DFT results

In the lab, unstrained AlAs (F-43m) shows a static permittivity of 10.06 (300 K, derived from the measured refractive index). With GGA-PBEsol, we obtain for AlAs (+3% uniaxial deformation along [110], cell otherwise fixed) an εs of 11.9.
Calculations on AlGaNa2S4 (space group I-4) with OFR2 yield a mean atomic volume of 22.1 Å³ per atom.
Calculations on Cr7Al2 (space group P-3m1) with DFT-LDA yield a density of states within about 0.2 eV of the Fermi energy of 0.800 states/eV per atom.
With r²SCAN, we obtain for BiCuS2 (space group Pnma) (-0.8% uniaxial deformation along [001]) a strain energy of 0.236 meV per atom and a σ (uniaxial, tension positive) of -0.425 GPa.